{"formula": "CaCu5-type SrCu5", "sg": "P6/mmm", "case": "+1.5% biaxial strain in the (0001) plane", "xc": "AM05", "atomic volume [A^3/atom]": 16, "experimental value": "unstrained SrCu5 (P6/mmm): volume = 16.21 Å³/atom (diffraction)"}
{"formula": "TiZrBa2O6", "sg": "P4/mmm", "case": "under an applied pressure of 16 GPa", "xc": "MACE-MPA-0 (machine-learned potential)", "atomic volume [A^3/atom]": 13}
{"formula": "1T-tantalum diselenide", "case": "-2.25% (0001) biaxial strain, out-of-plane dimension fixed", "xc": "rev-vdW-DF2", "lowest optical phonon frequency at Γ (imaginary shown as negative) [1/cm]": 154.3}
{"formula": "lonsdaleite silicon", "case": "(0001)-plane biaxial strain: +3.6%", "xc": "r²SCAN", "E_strain [meV/atom]": 36.62, "mean in-plane normal stress in the tension-positive convention [GPa]": 7.590}
{"formula": "In10P8SbAs", "sg": "Pm", "xc": "GGA-PBE", "average distance from the In site to its 4 nearest neighbors [angstrom]": 2.623}
{"formula": "CoBaGe2", "sg": "Pnma", "xc": "GGA-PBE", "lattice constant a [angstrom]": 7.466, "b-axis length [angstrom]": 4.060, "length of lattice vector c [angstrom]": 12.58}
{"formula": "body-centered cubic molybdenum", "xc": "SCAN", "atomic volume [A^3/atom]": 16, "experimental value": "volume = 15.57 Å³/atom (diffraction)"}
{"formula": "AlZn", "sg": "Fd-3m", "case": "using the LiAl cell parameters", "xc": "GGA-PBEsol", "computed Eg [eV]": 0.0}
{"formula": "MnP-type nickel monosilicide", "sg": "Pnma", "case": "+3% (001) biaxial strain, out-of-plane dimension fixed", "xc": "GGA-PBE", "lowest optical phonon frequency at Γ (imaginary shown as negative) [1/cm]": 137.4}
{"formula": "GaIn3P2As2", "sg": "R3m", "xc": "GGA-PBE", "Voigt–Reuss–Hill shear modulus [GPa]": 30.66, "Hill Young's modulus EH [GPa]": 77.80, "second-order elastic constant C11 [GPa]": 102.0, "second-order elastic constant C12 [GPa]": 35.54, "second-order elastic constant C13 [GPa]": 29.38, "second-order elastic constant C33 [GPa]": 112.4}
{"formula": "Cd5S2Se2Te", "sg": "I-4m2", "case": "+1.5% biaxial strain in the (100) plane", "xc": "PET-MAD-S 1.6 (machine-learned potential)", "atomic volume [A^3/atom]": 29}
{"formula": "ZrHfSiGe", "sg": "Pm", "case": "+2% (001) biaxial strain, out-of-plane dimension fixed", "xc": "DFT-LDA", "density of states within about 0.2 eV of the Fermi energy [states/eV per atom]": 0.328}
{"formula": "alabandite (manganese(II) sulfide)", "case": "(001)-plane biaxial strain: -1.2%", "xc": "GGA-PBE", "remark": "not the ground state", "net magnetization [Bohr magnetons per atom]": 2.2}
{"formula": "delta-hafnium dihydride", "xc": "GGA-PBE", "atomic volume [A^3/atom]": 9, "experimental value": "HfH2 (I4/mmm): volume = 8.79 Å³/atom (diffraction)"}
{"formula": "Ge5Si", "sg": "P3m1", "case": "under an applied pressure of 1 GPa", "xc": "GFN1-xTB (tight binding)", "lowest optical phonon frequency at Γ (imaginary shown as negative) [1/cm]": 47.31}
{"formula": "GeTiO4", "sg": "Pmn21", "xc": "GLLB-SC", "hole effective mass (harmonic mean over directions) [mₑ]": 1.843}
{"formula": "Hf2SnSrO6", "sg": "P4/mmm", "xc": "GGA-PBEsol", "remark": "doubtful", "mean nearest-neighbour distance [angstrom]": 2.224, "length of lattice vector c [angstrom]": 8.230, "average distance from the Hf site to its 6 nearest neighbors [angstrom]": 2.057}
{"formula": "ordered Hf0.5Ti0.5O2", "sg": "Pmn21", "xc": "SevenNet-l3i5 (machine-learned potential)", "atomic volume [A^3/atom]": 12}
{"formula": "YLa5O9", "sg": "P3m1", "xc": "SevenNet-0 (machine-learned potential)", "remark": "without LO-TO splitting", "highest-frequency Γ mode without LO–TO splitting [1/cm]": 506}
{"formula": "AuMn", "sg": "Pm-3m", "case": "on the lattice of NiMn", "xc": "GGA-PBEsol", "mean nearest-neighbour distance [angstrom]": 2.485, "average distance from the Au site to its 8 nearest neighbors [angstrom]": 2.485}
{"formula": "NbTaLi2O6", "sg": "R-3", "case": "[0001] axis strained by +1.5%, remaining dimensions unchanged", "xc": "GGA-PBEsol", "computed Eg^dir [eV]": 2.882}
{"formula": "WSSe", "sg": "R3m", "xc": "PBE+D3(BJ)", "Voigt–Reuss–Hill shear modulus [GPa]": 47.24, "Hill Young's modulus EH [GPa]": 113.2, "second-order elastic constant C11 [GPa]": 228.4, "second-order elastic constant C12 [GPa]": 45.63, "second-order elastic constant C13 [GPa]": 16.40}
{"formula": "SnSi2", "sg": "P-3m1", "xc": "PET-OMAD-S (machine-learned potential)", "bulk modulus [GPa]": 65}
{"formula": "AgAl4", "sg": "I4/mmm", "case": "on the lattice of CuAl4", "xc": "MS2", "density of states within about 0.2 eV of the Fermi energy [states/eV per atom]": 0.300}